Calculated properties

Crystal	Space group	System	observed	Functional	Remark	Highest optical phonon frequency at Γ [1/cm]
Cd2PtAg intermetallic	P4/mmm, tetragonal	-	-	SevenNet-l3i5 (machine-learned potential)	without LO-TO splitting	164
lanthanum gold germanide (LaAu2Ge2)	I4/mmm, tetragonal	-	-	DFT-r2SCAN	without LO-TO splitting	243
ZrHfSi2O8	I-4, tetragonal	+1.2% biaxial strain in the (001) plane	unstrained ZrHfSi2O8 (alloy, I41/amd): highest zone-centre phonon = 1014 cm⁻¹ (Raman spectroscopy)	DFT-r2SCAN	without LO-TO splitting	871
indium aluminum oxide (InAlO3)	Pm-3m, cubic	-	-	DFT-PBEsol	without LO-TO splitting	794
La2SrS2H4	I4/mmm, tetragonal	-	-	SOGGA	without LO-TO splitting	1022
Ga3AlPAs3	R3m	+1.2% biaxial strain in the (11-20) plane	-	DFT-HSE06	without LO-TO splitting	378
NiCu2Pt intermetallic	P4/mmm, tetragonal	-	-	EAM (force field)	without LO-TO splitting	278
CdTlFBr2	P21/m, monoclinic	+0.5% biaxial strain in the (001) plane	-	rVV10	without LO-TO splitting	318
MAX-phase GaZr2C	-	-	-	DFT-HSE06	without LO-TO splitting	587
Au2Al2SSe3	C2	-	-	DFT-HSE06	without LO-TO splitting	394
Mg2CdZn2Se5	R3m	-	-	PET-OMat-S (machine-learned potential)	without LO-TO splitting	309
Hg4SSe3	P3m1	-	-	DFT-r2SCAN	without LO-TO splitting	244